First-principles data

According to r2SCAN, the (101) surface of Ca2ScTaO6 (P-1) has a surface energy of 1.37 J/m2. At the r2SCAN level, SnGa2ZnP4 (I-4, No. 82) shows a volume of 21.4 Å³/atom. At the r2SCAN level, ZnAl2SiN4 (P21) shows an energy of formation of -1.29 eV/atom. At the r2SCAN level, PtBeSi (Pnma) shows a shear modulus of 46 GPa and a Young's modulus of 126 GPa. According to r2SCAN+rVV10, the (0 2 1) surface plane of Sn2AgSb3 (Cc, No. 9) has a surface energy of 0.54 J/m2. At the PBEsol level, AlMgY (P63/mmc, No. 194) shows a density of 3.40 g/cm³, an energy above competing phases of 46 meV/atom and a states at Fermi level of 0.71 per eV per atom. According to r2SCAN, for the best-conducting or the mean polarisation, Mo2C8O2NCl4 (Amm2, No. 38) (wavelength: 633, thickness: 10) has an energy of the lowest plasmon for the best-conducting or the mean polarisation of 2.46 eV. At the r2SCAN level, hexagonal close-packed aluminium shows a volume of 16.0 Å³/atom. When Al (Fm-3m) is measured, the volume is 16.60 Å³/atom (diffraction).